Calculated properties

crystal; symmetry; system; measured; theory; remark; result
MoAs2; C2/m; -; a = 9.07, b = 3.3, c = 7.73 Å (powder, X-ray diffraction, on the paper's own axes); DFT-r2SCAN; -; "unit-cell edge length a 9.073 angstrom; unit cell dimension b 3.327 angstrom; lattice constant c 7.742 angstrom; calculated density 8.013 g/cm^3; mean nearest-neighbour distance 2.545 angstrom; conventional unit-cell parameter β 119.3 deg"
CsGeSbI6; #149; -; -; DFT-r2SCAN; -; V/N 51 Å³/atom
PbBrI; #166; P = 1 GPa; -; HSE06+D3; -; V/N 38 Å³/atom
ZrTi2N; #12; -; -; PBEsol+DMFT; -; calculated band gap Eg 0.0 eV
TlHSiF6; #1; -; -; DFT-PBEsol; doubtful; V/N 16 Å³/atom
Mg3RhGa2; #71; -1% axial strain in the [100] direction; -; MACE-MPA-0 (machine-learned potential); doubtful: it relaxed to a cell whose proportions differ from the given one's by over 8%; lowest Γ-point phonon frequency excluding acoustic modes (imaginary reported as negative) 68.43 cm-1
InPS3Se; #1; -1.5% axial strain in the [001] direction; -; DFT-r2SCAN; without LO-TO splitting; top zone-centre optical mode 545 cm-1
AgMg2InO4; #121; -; -; SevenNet-0+D3(BJ) (machine-learned potential); -; lowest Γ-point phonon frequency excluding acoustic modes (imaginary reported as negative) 66.01 cm-1
Zr3MoSi2; #65; -; -; DFT-r2SCAN; -; V/N 18 Å³/atom
L10 VPt; -; (001) biaxial strain, ε = +1%; -; LAK; -; "DOS within ~0.2 eV of EF 0.668 states/eV per atom; average vF 4.549 10⁵ m/s; strain energy 3.848 meV atom⁻¹; mean biaxial stress (tension positive) 4.559 GPa"
Mg2CdZnSe4; #8; -; -; SevenNet-0 (machine-learned potential); -; ΔEf -1.0 eV per atom
Mg2Zn2S3Te; #38; -; -; PBE0+SOC; without LO-TO splitting; top zone-centre optical mode 382 cm-1
HgMnSSe; #8; -; -; DFT-PBEsol; not the ground state; V/N 25 Å³/atom
RbY2TlTe4; #187; -; -; DFT (LDA); -; calculated minimum direct band gap 1.867 eV
Ga7P2As5; #160; -; -; PET-OMAD-S (machine-learned potential); -; ΔEf -0.3 eV per atom
In2PAs; #156; -; -; OFR2; -; V/N 27 Å³/atom